Simulation summary

Co4 Ti1 W1 [F4̄3m], -3% uniaxial strain along [110] by DFT (PBE) => crystal density 10.84 g/cm^3, mean distance to the closest neighbouring atom 2.429 Å, shortest Ti–neighbor distance in the first coordination shell 2.687 Å, largest Ti–ligand distance in the first coordination shell 2.873 Å, ⟨ε⊥⟩ 0.932 %
TaMnCoAl [F-43m] by DFT (LDA) => crystal density 10.79 g/cm^3, mean distance to the closest neighbouring atom 2.524 Å, cell length a 5.830 Å, average Co-site bond length (8 nearest neighbors) 2.524 Å
As1 Bi1 Ga1 In1 [R3m] by DFT (PBE) => crystal density 6.177 g/cm^3, mean distance to the closest neighbouring atom 2.617 Å, cell length a 4.467 Å, lattice constant c 21.86 Å, average Bi-site bond length (4 nearest neighbors) 2.808 Å
O9 Pb3 Sn1 Ti2 [Cmmm] by DFT (PBEsol) => crystal density 8.638 g/cm^3, mean distance to the closest neighbouring atom 2.090 Å, cell length a 5.616 Å, unit-cell edge length b 16.84 Å, lattice constant c 3.985 Å, average Sn-site bond length (6 nearest neighbors) 2.036 Å
Cr2 Cu1 Sc1 Se6 [R3] by DFT (PBEsol) => crystal density 5.929 g/cm^3, mean distance to the closest neighbouring atom 2.494 Å, cell length a 6.145 Å, lattice constant c 17.63 Å, average Sc-site bond length (7 nearest neighbors) 2.675 Å
Mg5 Se6 Zn1 [R3] by DFT (PBE) => crystal density 3.468 g/cm^3, mean distance to the closest neighbouring atom 2.547 Å, cell length a 7.313 Å, lattice constant c 20.50 Å, average Se-site bond length (4 nearest neighbors) 2.578 Å
cubic barium titanate by DFT (PBEsol) => crystal density 6.176 g/cm^3, mean distance to the closest neighbouring atom 2.151 Å, cell length a 3.973 Å, average Ti-site bond length (6 nearest neighbors) 1.986 Å; vs measured: density = 6.02 g/cm³ (cubic), a = 4.006 Å (cubic perovskite, ceramic, powder XRD Rietveld)
Co3IrSiGe [Pm] by DFT (PBE) => crystal density 10.80 g/cm^3, mean distance to the closest neighbouring atom 2.363 Å, cell length a 5.125 Å, unit-cell edge length b 3.824 Å, lattice constant c 7.369 Å, lattice angle β of the conventional cell 90.09 degrees
Al2 Li1 Rh1 [Fm3̄m], -1% biaxial strain in the (001) plane by DFT (PBEsol) => crystal density 5.113 g/cm^3, mean distance to the closest neighbouring atom 2.585 Å, shortest Rh–neighbor distance in the first coordination shell 2.585 Å, largest Rh–ligand distance in the first coordination shell 2.585 Å, perpendicular strain ε⊥ along the (001) normal 1.389 %
Fe1 Mn1 Pd6 [P4/mmm] by DFT (PBEsol) => crystal density 10.96 g/cm^3, mean distance to the closest neighbouring atom 2.704 Å, cell length a 3.843 Å, lattice constant c 7.690 Å, average Pd-site bond length (12 nearest neighbors) 2.718 Å
rock-salt zinc oxide [Fm3̄m] by DFT (PBE) => crystal density 6.620 g/cm^3, mean distance to the closest neighbouring atom 2.169 Å, cell length a 4.338 Å, shortest Zn nearest-neighbor distance 2.169 Å; vs measured: density = 6.91 g/cm³ (rock salt), a = 4.28 Å (rock-salt (NaCl), metastable, retained after pressure release, energy-dispersive X-ray diffraction)
Pb1 S1 Se1 Zn1 [P3m1] by DFT (PBEsol) => crystal density 5.795 g/cm^3, mean distance to the closest neighbouring atom 2.485 Å, cell length a 4.027 Å, lattice constant c 7.828 Å, average Zn-site bond length (4 nearest neighbors) 2.426 Å
BiAlSe3 [R-3c] by DFT (PBEsol) => crystal density 6.800 g/cm^3, mean distance to the closest neighbouring atom 2.594 Å, cell length a 7.057 Å, lattice constant c 16.07 Å, average Bi-site bond length (3 nearest neighbors) 2.872 Å
NbRh2CuAl8 [Cmmm] by DFT (PBE) => crystal density 4.441 g/cm^3, mean distance to the closest neighbouring atom 2.589 Å, cell length a 5.588 Å, unit-cell edge length b 8.848 Å, lattice constant c 8.745 Å, average Nb-site bond length (10 nearest neighbors) 2.657 Å
hcp Cr [P63/mmc] by DFT (PBEsol) => crystal density 7.505 g/cm^3, mean distance to the closest neighbouring atom 2.461 Å, cell length a 2.461 Å, lattice constant c 4.387 Å, shortest Cr nearest-neighbor distance 2.461 Å; vs measured: Cr (Im-3m): density = 7.2 g/cm³ (at STP)
Ca1 Cl1 Mg1 P1 [R3m] by PBE+D3(BJ) => crystal density 2.413 g/cm^3, mean distance to the closest neighbouring atom 2.681 Å, cell length a 4.023 Å, lattice constant c 19.27 Å, average Cl-site bond length (6 nearest neighbors) 3.022 Å
Co1 Ru1 [Pm3̄m] by DFT (PBEsol) => crystal density 11.08 g/cm^3, mean distance to the closest neighbouring atom 2.497 Å, cell length a 2.884 Å, average Ru-site bond length (8 nearest neighbors) 2.497 Å
WRe [P3m1], at 16 GPa by DFT (PBE) => crystal density 20.51 g/cm^3, mean distance to the closest neighbouring atom 2.708 Å, shortest W nearest-neighbor distance 2.744 Å
Ga1 N3 Sc2 [P3m1] by DFT (PBE) => crystal density 4.117 g/cm^3, mean distance to the closest neighbouring atom 2.036 Å, cell length a 3.456 Å, lattice constant c 15.73 Å, average Sc-site bond length (4 nearest neighbors) 2.088 Å
LiMnF3 [R-3c] by DFT (PBE) (remark: not the ground state) => crystal density 3.233 g/cm^3, mean distance to the closest neighbouring atom 1.905 Å, cell length a 5.358 Å, lattice constant c 14.73 Å, shortest Mn nearest-neighbor distance 2.144 Å
Ca1 O2 Pb1 [Pmma] by DFT (PBEsol) => crystal density 7.292 g/cm^3, mean distance to the closest neighbouring atom 2.309 Å, cell length a 4.853 Å, unit-cell edge length b 4.932 Å, lattice constant c 5.314 Å, average Ca-site bond length (6 nearest neighbors) 2.522 Å
1T-niobium ditelluride [P3̄m1] by PBE+D3(BJ) => crystal density 7.672 g/cm^3, mean distance to the closest neighbouring atom 2.789 Å, cell length a 3.634 Å, lattice constant c 6.586 Å, average Nb-site bond length (6 nearest neighbors) 2.789 Å; vs measured: NbTe2 (P-3m1): a = 3.66 Å (nanostructure); NbTe2 (hexagonal): density = 7.6 g/cm³ (298 K)
ZrCo2 [Fd-3m] by DFT (PBEsol) => crystal density 8.838 g/cm^3, mean distance to the closest neighbouring atom 2.542 Å, cell length a 6.799 Å, average Co-site bond length (6 nearest neighbors) 2.404 Å; vs measured: density = 8.46 g/cm³, a = 6.933 Å (diffraction)
Sb2Cl3Br3 [Pm] by PBE+D3(BJ) => crystal density 3.695 g/cm^3, mean distance to the closest neighbouring atom 2.747 Å, cell length a 6.590 Å, unit-cell edge length b 7.067 Å, lattice constant c 11.38 Å, lattice angle β of the conventional cell 90.92 degrees
Cd2 Mg1 Se3 [I4̄m2] by DFT (PBEsol) => crystal density 4.889 g/cm^3, mean distance to the closest neighbouring atom 2.603 Å, cell length a 4.282 Å, lattice constant c 18.01 Å, average Mg-site bond length (4 nearest neighbors) 2.572 Å
Hf1 Si4 V2 Zr1 [Pmmm] by DFT (PBEsol) => crystal density 6.728 g/cm^3, mean distance to the closest neighbouring atom 2.538 Å, cell length a 3.629 Å, unit-cell edge length b 4.427 Å, lattice constant c 7.436 Å, average V-site bond length (12 nearest neighbors) 2.707 Å
Bi1 Nb1 Te4 [Pmn2₁] by PBE+D3(BJ) => crystal density 7.484 g/cm^3, mean distance to the closest neighbouring atom 2.821 Å, cell length a 3.784 Å, unit-cell edge length b 7.521 Å, lattice constant c 12.66 Å, average Nb-site bond length (6 nearest neighbors) 2.803 Å
Ge1 Hf1 O8 Zr2 [P2/m] by DFT (PBEsol) => crystal density 7.387 g/cm^3, mean distance to the closest neighbouring atom 2.060 Å, cell length a 5.938 Å, unit-cell edge length b 3.424 Å, lattice constant c 6.500 Å, lattice angle β of the conventional cell 107.2 degrees
GeAs2S2Te2 [Imm2] by DFT (r2SCAN) => crystal density 5.082 g/cm^3, mean distance to the closest neighbouring atom 2.423 Å, cell length a 5.427 Å, unit-cell edge length b 5.728 Å, lattice constant c 11.39 Å, average As-site bond length (6 nearest neighbors) 2.821 Å
MgO [Fm-3m] by DFT (PBE) => crystal density 3.495 g/cm^3, mean distance to the closest neighbouring atom 2.123 Å, cell length a 4.247 Å, shortest Mg nearest-neighbor distance 2.123 Å; vs measured: density = 3.58 g/cm³ (magnesia), a = 4.213 Å (bulk)
Cu1 F2 Na1 [P4/mmm] by DFT (PBE) => crystal density 4.168 g/cm^3, mean distance to the closest neighbouring atom 2.278 Å, cell length a 3.300 Å, lattice constant c 4.555 Å, average Na-site bond length (2 nearest neighbors) 2.278 Å
La2 Sn1 [P6₃/mmc] by DFT (PBE) => crystal density 6.803 g/cm^3, mean distance to the closest neighbouring atom 3.341 Å, cell length a 5.674 Å, lattice constant c 6.942 Å, average Sn-site bond length (11 nearest neighbors) 3.547 Å